rhombohedral AgCu3O2 in R-3m | PBE+U+D3(BJ) | elastic constant C33: 140.0 GPa | elastic constant C44: 4.64 GPa | Poisson's ratio (Hill average): 0.454 | longitudinal speed of sound in a polycrystal: 3.795 km/s | transverse speed of sound in a polycrystal: 1.104 km/s | elastic Debye temperature: 154.8 K
GaP in R-3m | PBEsol | elastic constant C33: 182.2 GPa | elastic constant C44: 43.74 GPa | Poisson's ratio (Hill average): 0.229 | Vickers hardness (empirical estimate): 7.564 GPa | longitudinal speed of sound in a polycrystal: 5.913 km/s | transverse speed of sound in a polycrystal: 3.507 km/s; vs expt.: GaP (F-43m): Knoop hardness = 9.45 GPa (25 g load, varies by ±1550 MPa with indenter orientation), longitudinal speed of sound = 6.32 km/s (298 K), transverse speed of sound = 3.75 km/s; GaP (zincblende, F-43m): Poisson's ratio = 0.307
tetragonal SrBaHf2O6 in P4/mmm | PBEsol | elastic constant C33: 360.5 GPa | elastic constant C44: 87.34 GPa | Poisson's ratio (Hill average): 0.247 | longitudinal speed of sound in a polycrystal: 6.278 km/s | transverse speed of sound in a polycrystal: 3.640 km/s | elastic Debye temperature: 498.6 K
trigonal InAlP2 in P3m1 | PBEsol | elastic constant C33: 153.1 GPa | elastic constant C44: 30.19 GPa | Poisson's ratio (Hill average): 0.290 | Vickers hardness (empirical estimate): 5.582 GPa | longitudinal speed of sound in a polycrystal: 5.803 km/s | transverse speed of sound in a polycrystal: 3.157 km/s
2H-GaAs | PBEsol+D3(BJ) | elastic constant C33: 162.1 GPa | elastic constant C44: 33.47 GPa | Poisson's ratio (Hill average): 0.269 | Vickers hardness (empirical estimate): 6.314 GPa | longitudinal speed of sound in a polycrystal: 4.963 km/s | transverse speed of sound in a polycrystal: 2.791 km/s; vs expt.: GaAs (F-43m): Poisson's ratio = 0.24, Knoop hardness = 7.5 GPa, longitudinal speed of sound = 5.24 km/s, transverse speed of sound = 3.35 km/s (single crystal, 300 K, piezoelectrically active shear mode)
hexagonal Li3As in P63/mmc, same cell size and shape as Li3P | PBEsol | elastic constant C33: 119.8 GPa | elastic constant C44: 25.25 GPa
LaAg2Al3 in P6/mmm | PBEsol | elastic constant C33: 181.8 GPa | elastic constant C44: 58.69 GPa | Poisson's ratio (Hill average): 0.253 | longitudinal speed of sound in a polycrystal: 5.156 km/s | transverse speed of sound in a polycrystal: 2.963 km/s | elastic Debye temperature: 364.8 K
trigonal GaAlCO in P3m1 | revPBE | elastic constant C33: 90.57 GPa | elastic constant C44: 54.83 GPa | Poisson's ratio (Hill average): 0.271 | longitudinal speed of sound in a polycrystal: 6.569 km/s | transverse speed of sound in a polycrystal: 3.684 km/s | elastic Debye temperature: 524.8 K
WMoS4 in P-6m2 | GFN1-xTB (tight binding) (remark: doubtful: it relaxed to a cell whose proportions differ from the given one's by over 8%) | elastic constant C33: 85.88 GPa | elastic constant C44: 9.71 GPa
Zn2STe in P3m1 | PBEsol | elastic constant C33: 122.5 GPa | elastic constant C44: 21.64 GPa | Poisson's ratio (Hill average): 0.305 | longitudinal speed of sound in a polycrystal: 4.319 km/s | transverse speed of sound in a polycrystal: 2.287 km/s | elastic Debye temperature: 265.8 K
tetragonal SrPdO2 in P4/mmm | PBE | elastic constant C33: 131.4 GPa | elastic constant C44: 34.78 GPa | Poisson's ratio (Hill average): 0.288 | longitudinal speed of sound in a polycrystal: 5.242 km/s | transverse speed of sound in a polycrystal: 2.860 km/s | elastic Debye temperature: 386.6 K
trigonal In2AlAs3 in P3m1 | PBEsol | elastic constant C33: 115.4 GPa | elastic constant C44: 26.41 GPa | Poisson's ratio (Hill average): 0.287 | Vickers hardness (empirical estimate): 4.554 GPa | longitudinal speed of sound in a polycrystal: 4.470 km/s | transverse speed of sound in a polycrystal: 2.442 km/s
trigonal BeZn2S2Se in P3m1 | PBE | elastic constant C33: 149.4 GPa | elastic constant C44: 30.70 GPa | Poisson's ratio (Hill average): 0.288 | longitudinal speed of sound in a polycrystal: 5.358 km/s | transverse speed of sound in a polycrystal: 2.926 km/s | elastic Debye temperature: 361.9 K
rhombohedral BaCdF4 in R-3m | PBEsol | elastic constant C33: 120.7 GPa | elastic constant C44: 30.17 GPa | Poisson's ratio (Hill average): 0.413 | longitudinal speed of sound in a polycrystal: 4.222 km/s | transverse speed of sound in a polycrystal: 1.627 km/s | elastic Debye temperature: 216.9 K
WZ InP | PBEsol | elastic constant C33: 130.0 GPa | elastic constant C44: 26.44 GPa | Poisson's ratio (Hill average): 0.293 | Vickers hardness (empirical estimate): 4.819 GPa | longitudinal speed of sound in a polycrystal: 4.785 km/s | transverse speed of sound in a polycrystal: 2.587 km/s; vs expt.: InP (F-43m): microindentation hardness = 4.1 GPa, longitudinal speed of sound = 4.99 km/s; InP (zincblende, F-43m): Poisson's ratio = 0.37 (single crystal, 300 K, stress and strain within (111) plane, derived from measured elastic constants, ultrasound velocity), transverse speed of sound = 3.103 km/s (300 K, one of two shear modes)
tetragonal PtAu in P4/mmm | PBE | elastic constant C33: 215.6 GPa | elastic constant C44: 39.64 GPa
MgBr2 in R-3m | LDA | elastic constant C33: 30.42 GPa | elastic constant C44: 6.74 GPa | Poisson's ratio (Hill average): 0.278
2H-WS2 in P63/mmc | GFN1-xTB (tight binding) (remark: doubtful: it relaxed to a cell whose proportions differ from the given one's by over 8%) | elastic constant C33: 81.85 GPa | elastic constant C44: 12.38 GPa | Poisson's ratio (Hill average): 0.257
Tl2Te5 in I4/m | PBE | elastic constant C33: 37.55 GPa | elastic constant C44: 5.72 GPa | Poisson's ratio (Hill average): 0.201 | longitudinal speed of sound in a polycrystal: 1.917 km/s | transverse speed of sound in a polycrystal: 1.173 km/s | elastic Debye temperature: 114.1 K
Ge3C in P3m1 | GFN1-xTB (tight binding) | elastic constant C33: 208.8 GPa | elastic constant C44: 33.89 GPa | Poisson's ratio (Hill average): 0.352 | Vickers hardness (empirical estimate): 4.684 GPa | longitudinal speed of sound in a polycrystal: 5.145 km/s | transverse speed of sound in a polycrystal: 2.456 km/s
1T-HfSe2 | rev-vdW-DF2 | elastic constant C33: 39.16 GPa | elastic constant C44: 11.23 GPa | Poisson's ratio (Hill average): 0.220
tetragonal Sr2HfPbO6 in P4/mmm, under 6 GPa | PBEsol | elastic constant C33: 354.5 GPa | elastic constant C44: 66.74 GPa
rhombohedral Cd3Hg2S4Se in R3m | revPBE+D3(BJ) | elastic constant C33: 82.98 GPa | elastic constant C44: 10.31 GPa | Poisson's ratio (Hill average): 0.398 | longitudinal speed of sound in a polycrystal: 3.479 km/s | transverse speed of sound in a polycrystal: 1.431 km/s | elastic Debye temperature: 162.8 K
Li9Ge4 in P63/mmc | PBE | elastic constant C33: 110.7 GPa | elastic constant C44: 19.35 GPa